Task: estimate the PBEsol result for Sr3V2O8 (C2) (+1.6% biaxial strain in the (001) plane) (remark: doubtful).
Answer: harmonic average of the effective mass of holes over crystal directions 3.210 m_e

Task: estimate the HSE06+D3(BJ) result for 1T-VTe<sub>2</sub> (P-3m1, No. 164) (spins alternating (10-10) planes).
Answer: max. atomic spin moment m<sub>s</sub> 1.743 Bohr magnetons

Task: estimate the HSE06+D3 result for La2SnCl2 (R-3m).
Answer: density 4.668 g/cm³, average distance from each atom to its closest neighbor 3.017 Å, unit-cell edge length a 4.483 Å, unit cell dimension c 28.66 Å and average Cl-site bond length (3 nearest neighbors) 2.976 Å

Task: estimate the r2SCAN0 result for SiO<sub>2</sub> (Ama2, No. 40) (at 16 GPa).
Answer: calculated E<sub>g</sub>^dir 9.691 eV
Experiment gives SiO2 (P42/mnm) at ambient pressure an optical gap of 8.75 eV (single crystal, 290 K, optical absorption threshold).

Q: What does PBEsol give for Sc<sub>3</sub>RuCoGa<sub>4</sub> (P-6, No. 174) (-1.6% biaxial strain in the (0001) plane)?
A: The volume per atom is 16 Å³/atom.

Task: estimate the r2SCAN result for TiPd<sub>3</sub> (Pmmn, No. 59) (+3% biaxial strain in the (001) plane, other dimensions held).
Answer: elastic strain energy 32.76 meV atom⁻¹ and average of the two in-plane principal stresses (tension taken as positive) 11.02 GPa

Task: estimate the PBEsol result for SrCa3Cu4 (P3m1) (+2% uniaxial strain along [1-100]).
Answer: average DOS within approximately ±0.2 eV of the Fermi level 0.542 states/eV per atom, elastic strain energy 1.949 meV atom⁻¹ and uniaxial stress σ (positive in tension) 1.081 GPa

Task: estimate the r2SCAN result for Ti<sub>2</sub>PtNiGe<sub>2</sub> (R3m, No. 160).
Answer: c<sub>13</sub> 101.5 GPa, c<sub>33</sub> 289.3 GPa, c<sub>44</sub> 72.79 GPa, polycrystalline Poisson's ratio ν (Hill average) 0.297, speed of sound (longitudinal, polycrystalline) 5.583 km/s and transverse sound velocity v<sub>t</sub> of the polycrystalline aggregate 3.002 km/s

Task: estimate the PBEsol result for NbMnSb (P4/nmm, No. 129).
Answer: heat of formation -0.1 eV per atom

Task: estimate the HSE06 result for Y<sub>2</sub>TaAs<sub>3</sub>O (Immm, No. 71).
Answer: average DOS within approximately ±0.2 eV of the Fermi level 0.071 states/eV per atom, shear modulus (VRH average) 49.61 GPa, aggregate Young's modulus Y (VRH) 129.4 GPa, polycrystalline Poisson's ratio ν (Hill average) 0.304, speed of sound (longitudinal, polycrystalline) 5.120 km/s and transverse sound velocity v<sub>t</sub> of the polycrystalline aggregate 2.716 km/s

Task: estimate the r2SCAN+D3(BJ) result for C<sub>3</sub>H<sub>3</sub>BrN<sub>2</sub>S<sub>3</sub> (P2<sub>1</sub>/m, No. 11).
Answer: unit-cell edge length a 7.030 Å, lattice parameter b 6.806 Å, unit cell dimension c 8.292 Å, density 2.066 g/cm³, average distance from each atom to its closest neighbor 1.380 Å and β angle of the conventional unit cell 99.87 deg

Task: estimate the r2SCAN result for CoRu2Ni3Si6 (P4mm) (remark: doubtful: the result may have an error that comes from the set-up or the analysis).
Answer: average Ru-site bond length (first coordination sphere) 2.549 Å

Task: estimate the LDA result for ReNi7 (P-6m2).
Answer: average DOS within approximately ±0.2 eV of the Fermi level 1.339 states/eV per atom

Q: What does PBEsol give for Ir3Pt (I4/mmm)?
A: The density is 22.45 g/cm³, the average distance from each atom to its closest neighbor is 2.712 Å, the unit-cell edge length a is 3.848 Å, the unit cell dimension c is 15.42 Å and the average Ir-site bond length (12 nearest neighbors) is 2.723 Å.

Q: What does SCAN give for Fe<sub>5</sub>Ga (P-3m1, No. 164) (remark: doubtful: it includes the strain energy of another functional's geometry)?
A: The heat of formation is -0.1 eV per atom.

Task: estimate the PBEsol result for TiAu2Ga (P4/mmm).
Answer: volume per atom 17 Å³/atom